DFT results

modified Tersoff (force field) gives silicon-I a mean atomic volume of 20.0 Å³ per atom. Measurements on Si (Fd-3m) find a volume of 20.02 Å³/atom (diffraction).
LAK predicts that ordered Zr$_{0.5}$Ti$_{0.5}$NiSn (No. 115) (remark: doubtful: it includes the strain energy of another functional's geometry) has an enthalpy of mixing ΔH$_{mix}$ from the F$\bar{4}$3m end members TiNiSn and ZrNiSn of 18.41 meV/atom.
GW (G0W0@PBE) gives rock-salt SrTe (Fm-3m) a theoretical energy gap of 2.79 eV. Experiment gives SrTe (Fm-3m) a smallest direct gap of 3.6 eV (optical spectroscopy).
DFT-PBEsol gives famatinite Cu3SbS4 (I-42m) (at 12 GPa) a density of states N(E) averaged over approximately E$_F$ ± 0.2 eV of 0.148 states/eV per atom.
DFT-PBEsol predicts that BaMg$_2$Sb$_2$ (No. 164) (at 3 GPa) has a directionally averaged hole effective mass (harmonic mean) of 0.229 m₀.
DFT-PBE gives Cu$_2$La (No. 191) (+2.4% uniaxial strain along [0001]) a mean atomic volume of 21.0 Å³ per atom. In experiments on unstrained Cu2La (P6/mmm), the volume is 20.81 Å³/atom (diffraction).
DFT (LDA) predicts that LaPdPb2 (P4/mmm) has a theoretical energy gap of 0.00 eV.
DFT-PBEsol predicts that ordered LiI$_{0.75}$Br$_{0.25}$ (No. 221) has an E$_{form}$ of -1.43 eV per atom.